First-principles data

Experiment gives Ni2B (I4/mcm) a volume of 8.82 Å³/atom (diffraction). At the MS-PBEl level, Ni₂B (dinickel boride) (No. 140) shows a volume of 9 Å³/atom. At the PBEsol level, BaSc₂O₂ (No. 139) (remark: without LO-TO splitting) shows a highest zone-center phonon of 537 cm-1.